sodium lutetium niobium oxide NaLu₂NbO₆ [R3, #146] by HSE06 -> volume 13 Å³/atom
yttrium manganese thorium nitride YMn₄Th₃N₈ [P4/mmm, #123] by r²SCAN -> volume 13 Å³/atom
FeVSbO₆ [P4₂nm, #102] by r²SCAN -> volume 11 Å³/atom
AgMgAlF6 [P4/nmm] by r²SCAN -> volume 12 Å³/atom
MnO [Cmc21] by r2SCAN+U -> volume 13 Å³/atom; vs expt.: MnO (Fm-3m): volume 10.99 Å³/atom (diffraction)
cesium technetium hydride CsTcH₈ [P-62m, #189] by r²SCAN -> volume 12 Å³/atom
Tl2NiCoCl6 [P2/m] by r2SCAN+U+rVV10 -> volume 24 Å³/atom
Rb₃BO₃ [P6₃/m, #176] by PBE -> volume 25 Å³/atom
potassium barium molybdenum oxide K₂BaMo₂O₈ [R-3m, #166] by r2SCAN+rVV10 -> volume 17 Å³/atom
half-Heusler YAuSn by PBE -> volume 26 Å³/atom; vs expt.: YAuSn (P63mc): volume 22.87 Å³/atom (diffraction)
Cs₃SbS₂F₄ [P1, #1] by r2SCAN+rVV10 -> volume 27 Å³/atom
CeNi3B2 [P6/mmm] by r²SCAN -> volume 11 Å³/atom